PET-OMat-S (machine-learned potential) gives monoclinic Sn5SrTe6 (C2/m) an atomic volume of 34.0 Å³/atom. r2SCANh gives orthorhombic In6PSb5 (C222) (at p = 1.5 GPa) an atomic volume of 32.2 Å³/atom. DFT-r2SCAN gives monoclinic Cl4InK2Rb (P2/m) (under biaxial strain of +0.75% in the (001) plane) an atomic volume of 32.9 Å³/atom. N12 predicts that trigonal AlAs6In5 (P3m1) has an atomic volume of 27.1 Å³/atom. PET-OMAD-S (machine-learned potential) gives tetragonal BrCa3Cl2Sb (P4/mmm) an atomic volume of 29.8 Å³/atom. DFT-HSE06 predicts that Hg4SSe2Te (R3m) has an atomic volume of 30.0 Å³/atom. DFT-r2SCAN predicts that triclinic Ba2Ga2NbO10Ta (P-1) (under biaxial strain of +1.2% in the (001) plane) has an atomic volume of 14.5 Å³/atom. DFT-PBEsol gives Li4AgCl5 (R3m) (-1% uniaxial strain along [1-100]) an atomic volume of 21.1 Å³/atom. DFT-PBEsol gives MgMoRh2 (Cmmm) an atomic volume of 14.5 Å³/atom. PET-OMAD-S (machine-learned potential) gives rhombohedral Ge2La2Te (R-3m) an atomic volume of 27.3 Å³/atom. HSE03 predicts that tetragonal Cs2F5Zn (P4/mmm) has an atomic volume of 21.9 Å³/atom. MS0 predicts that NiAs-type MgSe (P63/mmc) (under biaxial strain of +1.5% in the (0001) plane) has an atomic volume of 21.0 Å³/atom. DFT-r2SCAN gives V3Re2WP6 (P-31m) an atomic volume of 13.6 Å³/atom. AM05 predicts that cubic MoVZr2 (Fm-3m) (remark: not the ground state) has an atomic volume of 18.1 Å³/atom. WC predicts that orthorhombic ordered Rb0.75K0.25I (Cmmm) (under biaxial strain of -1% in the (001) plane) has an atomic volume of 46.8 Å³/atom. rVV10 predicts that orthorhombic MoS3 (Pnma) has an atomic volume of 24.7 Å³/atom. DFT-r2SCAN gives ZnMoN2 (P63/mmc) (+0.5% biaxial strain in the (0001) plane) an atomic volume of 9.9 Å³/atom. vdW-DF-cx predicts that monoclinic Pd3S5Te (Cm) has an atomic volume of 18.4 Å³/atom. OFR2 predicts that trigonal C2NVZr2 (P-3m1) has an atomic volume of 11.2 Å³/atom. DFT-r2SCAN predicts that ScZrZn2 (Fm-3m) has an atomic volume of 18.4 Å³/atom. MS2 predicts that cubic GaLi3 (Fm-3m) (under biaxial strain of -1.2% in the (110) plane) has an atomic volume of 15.4 Å³/atom. DFT-PBEsol predicts that monoclinic AgAu3C4N4S4 (Pm) has an atomic volume of 19.0 Å³/atom. DFT-r2SCAN gives NaK2F3 (I4/mmm) an atomic volume of 16.9 Å³/atom. DFT-HSE06 predicts that cubic NbO (Pm-3m) ([111] axis strained uniaxially by +1%) has an atomic volume of 12.4 Å³/atom. Experiment gives unstrained NbO (Pm-3m) a volume of 12.44 Å³/atom (diffraction). DFT-PBEsol predicts that trigonal Al2As2BP (P3m1) has an atomic volume of 19.0 Å³/atom. SCAN+rVV10 predicts that trigonal Bi2O6Sr (P-31m) (under biaxial strain of +1.5% in the (10-10) plane) has an atomic volume of 16.2 Å³/atom. Measurements on unstrained Bi2O6Sr (P-31m) find a volume of 15.77 Å³/atom (diffraction). DFT-HSE06 gives tetragonal AlAs2B (P-4m2) an atomic volume of 17.9 Å³/atom. DFT-HSE06 predicts that Na2LiTaS4 (P-42m) has an atomic volume of 36.4 Å³/atom. r2SCAN+D3(BJ) gives hexagonal Br2FLa (P63/mmc) ([11-20] axis strained uniaxially by -0.75%) an atomic volume of 26.8 Å³/atom. r2SCAN+D3(BJ)-ATM predicts that CoSb2-type IrN2 (under biaxial strain of -2.4% in the (010) plane) has an atomic volume of 8.8 Å³/atom. DFT-PBEsol gives LaLuAg2Cu2Zn6 (Imm2) (-1.6% biaxial strain in the (010) plane) an atomic volume of 16.5 Å³/atom. PET-OMat-S (machine-learned potential) gives wurtzite CdSe (at p = 2 GPa) an atomic volume of 28.7 Å³/atom. Experimentally, CdSe (P63mc) at ambient pressure has a volume of 28.05 Å³/atom (diffraction).